crystal & symmetry & system & theory & result & experiment \\
\hline
Pd4Se & P-421c & -3% biaxial strain in the (001) plane, other dimensions held & r2SCAN meta-GGA & density of states within about 0.2 eV of the Fermi energy 0.422 states/eV per atom; E_strain 31.68 meV atom⁻¹; average in-plane normal stress (+ tensile, − compressive) -11.64 GPa & - \\
orthorhombic Cu₂SiO₃ & Cmc2₁, #36 & -0.8% (100) biaxial strain & PET-MAD-S 1.6+D3(BJ) (machine-learned potential) & lowest ω_opt(Γ) (< 0 if imaginary) 54.74 1/cm & - \\
monoclinic Al₆WMoTi₄ & C2/m, #12 & - & PET-OMat-S (machine-learned potential) & volume 15.8 Å³ per atom & - \\
HfZr5C & Cm & - & GGA-PBEsol & formation energy per atom -0.23 eV per atom & - \\
monoclinic RbPBr₆ & C2/m, #12 & +1.5% (001) biaxial strain & HSE06 hybrid DFT & longest Br bond length in the first coordination shell 2.357 Å; relative change in the (001) interplanar spacing -0.445 % & - \\
BaPdSiGe2 & I4mm & +3% biaxial strain in the (100) plane & MACE-MPA-0 (machine-learned potential) & E_strain 13.14 meV atom⁻¹; average in-plane normal stress (+ tensile, − compressive) 3.065 GPa & - \\
rhombohedral GeBi₂Te₄ & R-3m, #166 & ε_[1-100] = -0.75%, uniaxial & HSE06 hybrid DFT & computed energy band gap 1.03 eV & unstrained GeBi2Te4 (R-3m): band gap 0.2 eV \\
monoclinic Au₅Ta & C2/m, #12 & -1.5% (001) biaxial strain & r2SCAN meta-GGA & longest Ta bond length in the first coordination shell 3.175 Å; relative change in the (001) interplanar spacing 2.612 % & - \\